Simulation summary

According to GW (G0W0@PBE), rhombohedral cadmium chloride (CdCl2) [R-3m] has a calculated band gap of 5.3 eV. In the lab, CdCl2 (R-3m) shows a band gap of 6.4 eV (single crystal, near-normal-incidence reflectance). According to HSE06@PBE, alpha-silicon nitride [P31c] (+1.6% (10-10) biaxial strain) has a calculated band gap of 6.1 eV. As measured, unstrained Si3N4 (P31c) has an optical gap of 5.6 eV (powder, diffuse reflectance edge). According to PBE0, orthorhombic CdSn2ZnO4 [Pmm2] has a calculated band gap of 2.5 eV. At the DFT-PBEsol level, monoclinic In3Ga2Sb5 [Cm] (ε = +2.4% along [100], all other strain components zero) shows a calculated band gap of 0.0 eV. At the HSEsol level, monoclinic HfSnS2Se2 [Pm] (under uniaxial strain of +2% in the [001] direction) shows a calculated band gap of 0.0 eV. At the DFT-HSE06 level, Lu2TaNbO8 [P2] shows a calculated band gap of 5.1 eV. According to WC, GeSi3C6 [R3m] (at 1.5 GPa) has a calculated band gap of 0.0 eV. According to DFT-PBEsol, monoclinic HfSnO4 [P2_1/m] (ordered, space group P21/m, 60% unlike pairs) has a calculated band gap of 3.0 eV. According to DFT-HSE06, tetragonal KLaTi2O6 [P4/mmm] has a calculated band gap of 3.3 eV. According to DFT-PBEsol, ZrGeSi2O8 [C2/m] (at 8 GPa) has a calculated band gap of 3.1 eV. At the DFT-r2SCAN level, NiAs-type manganese telluride shows a calculated band gap of 0.8 eV. In the lab, it shows a band gap of 1.27 eV. At the HSE06@PBE level, a freestanding sheet of HfZrSe4 (both in-plane lattice constants changed by +3%) shows a calculated band gap of 1.7 eV.